Computed values

r2SCAN+D3(BJ)-ATM predicts that orthorhombic InAl2As3 (indium aluminum arsenide) (space group No. 31) has a volume per atom of 24.3 Å^3/atom.
MACE-MPA-0 (machine-learned potential) predicts that trigonal intermetallic NbW2 (space group No. 164) has a volume per atom of 16.7 Å^3/atom.
r²SCAN gives orthorhombic intermetallic RhPd2Pt6 (space group No. 71) a volume per atom of 15.0 Å^3/atom.
SevenNet-0 (machine-learned potential) predicts that Ba3Mg4Au4 (space group Immm) has a volume per atom of 28.1 Å^3/atom.
GGA-PBEsol predicts that hexagonal Na2TaVSe4 (sodium tantalum vanadium selenide) (space group No. 187) has a volume per atom of 19.2 Å^3/atom.
HSE06+D3 predicts that monoclinic LiYI4 (lithium yttrium iodide) (space group No. 10) has a volume per atom of 38.3 Å^3/atom.
DFT-LDA gives rhombohedral lithium aluminum disulfide (LiAlS2) (space group No. 160) a volume per atom of 16.7 Å^3/atom.
r2SCAN+rVV10 predicts that hexagonal La3MnInS7 (lanthanum manganese indium sulfide) (space group No. 173) (remark: not the ground state) has a volume per atom of 23.6 Å^3/atom.
EAM (force field) gives monoclinic intermetallic Co2Pt5Ni3 (space group No. 12) a volume per atom of 12.7 Å^3/atom.
MS-PBEl predicts that tetragonal HfZr2AuN (hafnium zirconium gold nitride) (space group No. 123) has a volume per atom of 17.3 Å^3/atom.
r²SCAN gives hexagonal W2Fe3P (tungsten iron phosphide) (space group No. 194) a volume per atom of 12.5 Å^3/atom.
PET-OMat-S (machine-learned potential) predicts that tetragonal intermetallic Ru3Pt5 (space group No. 123) has a volume per atom of 14.9 Å^3/atom.
GGA-PBEsol gives SnPb5SeS5 (space group Pm) a volume per atom of 25.8 Å^3/atom.
HSE predicts that monoclinic Ba4SbBr5 (space group No. 12) has a volume per atom of 41.1 Å^3/atom.
PET-OMat-S (machine-learned potential) gives orthorhombic ordered SrPd2In0.25Ga0.75 (space group No. 42) a volume per atom of 23.1 Å^3/atom.
GGA-PBEsol predicts that hexagonal trivanadium tetrasulfide (V3S4) (space group No. 176) has a volume per atom of 15.9 Å^3/atom. In experiments on V3S4 (P63/m), the volume is 16.91 Å³/atom (170 K, diffraction).
GGA-PBEsol predicts that monoclinic SrAgO2 (strontium silver oxide) (space group No. 12) has a volume per atom of 15.1 Å^3/atom.
GGA-PBEsol gives monoclinic intermetallic Sr4CuPd3 (space group No. 6) a volume per atom of 31.8 Å^3/atom.
r²SCAN gives tetragonal intermetallic Fe5Co4Pd (space group No. 83) a volume per atom of 11.9 Å^3/atom.
HISS predicts that cubic intermetallic ZrAg2Sn (space group No. 225) has a volume per atom of 19.6 Å^3/atom.
PET-OMat-S (machine-learned potential) gives monoclinic Na3HoCl6 (sodium holmium chloride) (space group No. 14) a volume per atom of 26.0 Å^3/atom. Experimentally, it has a volume of 25.39 Å³/atom (293 K, diffraction).
MACE-MPA-0 (machine-learned potential) predicts that tetragonal YCoRuGe2 (yttrium cobalt ruthenium germanide) (space group No. 119) has a volume per atom of 17.1 Å^3/atom.
MACE-MPA-0 (machine-learned potential) gives trigonal SrRh2O6 (strontium rhodium oxide) (space group No. 162) a volume per atom of 14.4 Å^3/atom.
GGA-PBEsol gives Ru5Ni2 (space group R-3m) a volume per atom of 12.7 Å^3/atom.